DFT results

monoclinic ordered Cd0.8Hg0.2O (C2/m, no. 12) / DFT-PBEsol / calculated band gap E_g 0.00 eV
CaMg5Sn6 (C2/m), (010) surface, 21.5 Å film / DFT-r2SCAN / calculated band gap E_g 0.00 eV
rhombohedral Mg2Zn3S2Te3 (R3m, no. 160), (11-20) surface plane, 8.4-Å-thick slab / DFT (LDA) / calculated band gap E_g 2.16 eV
Ir2Co5 (C2/m) / mTASK / calculated band gap E_g 0.00 eV
orthorhombic Au3Ga2Al (Pmmn, no. 59), (001) surface plane, 15.7-Å-thick slab / DFT-HSE06 / calculated band gap E_g 0.00 eV
rhombohedral ZrS2 (R-3m, no. 166) / HSE06+D3 / calculated band gap E_g 1.74 eV; vs expt.: ZrS2 (1T octahedral layered, P-3m1): band gap 1.68 eV
Pb6TeSe3Br4 (P1) / evGW@r²SCAN / calculated band gap E_g 1.72 eV
Mg3Zn2 (Immm), (100) surface, 8.8 Å film / HSE03 / calculated band gap E_g 0.00 eV
tetragonal Rb2HgO2 (I4/mmm, no. 139), (110) surface plane, 11.6-Å-thick slab / HLE17 / calculated band gap E_g 2.85 eV
Ba3Pd2Cu2 (C2/m), (010) surface, 6.6 Å film / HISS / calculated band gap E_g 0.00 eV
monoclinic Ti2AsPSe8 (C2/m, no. 12) / r²SCAN+D3(BJ) / calculated band gap E_g 0.00 eV
trigonal Cu2SnP2 (P-3m1, no. 164), (11-20) surface plane, 5.7-Å-thick slab / DFT-HSE06 / calculated band gap E_g 0.00 eV
Sc2Zr2O7 (C2/m) / DFT-HSE06 / calculated band gap E_g 6.03 eV
monoclinic NiAgCu2Al6 (Cm, no. 8) / DFT-HSE06 / calculated band gap E_g 0.00 eV
monoclinic ordered In0.5Ga1.5Te5 (Cm, no. 8) / r²SCAN+D3(BJ) / calculated band gap E_g 0.85 eV
Hf4ZrC5 (I4/m), (110) surface, 5.2 Å film / HSEsol / calculated band gap E_g 0.00 eV
monoclinic ScTeSe4 (C2/m, no. 12) / HSE12s+SOC / calculated band gap E_g 0.00 eV
monoclinic ordered Si0.5Ge0.5 (C2, no. 5), (100) surface plane, 3.5 Å film with H-terminated surfaces / DFT-HSE06 / calculated band gap E_g 4.19 eV; vs expt.: Si0.5Ge0.5 (alloy, amorphous): optical gap 1.45 eV (film, hydrogenated a-Si,Ge:H, about 50 at.% Ge, glow discharge, Tauc plot)
FePdNi4 (C2/m), (110) surface, 12.8 Å film / DFT-HSE06 / calculated band gap E_g 0.00 eV
Hf3O (P6322), (11-20) surface, 5.5 Å film / HISS / calculated band gap E_g 0.00 eV
YScSb2, (001) film, about 8 Å thick ({110} on the underlying cubic axes), with P for the outermost Sb / HSEsol / calculated band gap E_g 0.46 eV
MgHg2Zn2Te5 (I-4m2), (100) surface, 6.7 Å film / DFT-HSE06 / calculated band gap E_g 1.66 eV
orthorhombic Ba2IrO3 (Immm, no. 71), (010) surface plane, 8.0-Å-thick slab / HSE03 / calculated band gap E_g 0.00 eV
orthorhombic ZnTiN2 (Pna2_1, no. 33) / DFT-PBEsol / calculated band gap E_g 2.34 eV